Q: What does MACE-MPA-0+D3(BJ) (machine-learned potential) give for Na2S in Pnma?
A: The V/N is 20.4 Å³/atom.
In the lab, Na2S (Fm-3m) shows a volume of 23.39 Å³/atom (diffraction).

Task: estimate the GGA-PBE result for B1 GdN ((001) plane strained biaxially by -4.5%, remaining dimensions unchanged).
Answer: mean density of states in a window of roughly ±0.2 eV centred on EF 0.091 states/eV per atom, spin polarisation of the electronic states near the Fermi level 45.74 % and maximum spin magnetic moment on a single atom 6.931 μ_B
When GdN (Fm-3m) is measured, the ordered moment is 7 μB (film, 79.4 nm, for Gd, SQUID saturation magnetisation).

Task: estimate the PBEsol+U result for spinel Ni2GeO4 (biaxial ε∥ = +1.5%, (001) plane).
Answer: maximum spin magnetic moment on a single atom 1.677 μ_B
In experiments on unstrained Ni2GeO4 (spinel, Fd-3m), the ordered moment is 2.2 μB (for Ni, neutron diffraction).

Q: What does PBE+U give for tetragonal Ba2LaMn2O7 in I4/mmm, tetragonal?
A: The lattice parameter a is 3.991 Å and the c-axis length is 20.89 Å.

Task: estimate the GGA-PBEsol result for tetragonal ordered Zr0.5Ti0.5Cu in P4mm, tetragonal (biaxial ε∥ = +1%, (001) plane).
Answer: out-of-plane strain normal to (001) -1.587 %

Task: estimate the GGA-PBEsol result for hexagonal ZrN in P6_3/mmc, hexagonal (ε_[0001] = +1%, uniaxial).
Answer: V/N 12.4 Å³/atom
Experimentally, unstrained ZrN (Fm-3m) has a volume of 11.99 Å³/atom (diffraction).

Task: estimate the GGA-PBE result for hexagonal Ag2MgPb in P6_3/mmc, hexagonal.
Answer: mean density of states in a window of roughly ±0.2 eV centred on EF 0.297 states/eV per atom

Task: estimate the PET-MAD-S 1.6 (machine-learned potential) result for trigonal TaTi2C3 in P-3m1, trigonal.
Answer: heat of formation -0.98 eV/atom

Q: What does DFT-LDA give for tetragonal CdZnHg2Te4 in P-42m, tetragonal (ε_[001] = +2%, uniaxial)?
A: The V/N is 31.9 Å³/atom.

Q: What does r²SCAN give for monoclinic SbFeNi2O6 in P2_1/c, monoclinic?
A: The maximum spin magnetic moment on a single atom is 4.120 μ_B.

Task: estimate the CHGNet 0.3.0 (machine-learned potential) result for rhombohedral Ca3WO6 in R-3, rhombohedral ((0001) plane strained biaxially by +2%, remaining dimensions unchanged).
Answer: energy difference ΔE with respect to the unstrained lattice 7.349 meV per atom and direction-averaged in-plane stress σip (positive for tension) 3.975 GPa

Task: estimate the PBE+D3(BJ) result for hexagonal NbMoS2Se2 in P-6m2, hexagonal.
Answer: mean density of states in a window of roughly ±0.2 eV centred on EF 0.472 states/eV per atom

Task: estimate the GGA-PBE result for orthorhombic PdVSi2 in Pmc2_1, orthorhombic.
Answer: heat of formation -0.37 eV/atom

Task: estimate the GGA-PBE result for tetragonal SrCaRuO4 in I4mm, tetragonal (remark: doubtful: it includes the strain energy of another functional's geometry).
Answer: heat of formation -2.09 eV/atom

Task: estimate the GGA-PBEsol result for trigonal Zn3SSeTe in P3m1, trigonal.
Answer: V/N 23.0 Å³/atom

Task: estimate the MACE-MPA-0 (machine-learned potential) result for cubic Sr2TiGeO6 in Fm-3m, cubic.
Answer: VRH shear modulus G 111.5 GPa, Young's modulus (Voigt–Reuss–Hill average) 273.7 GPa, elastic modulus C11 295.6 GPa, elastic modulus C12 103.8 GPa, elastic modulus C44 123.2 GPa and ν (Hill average) 0.228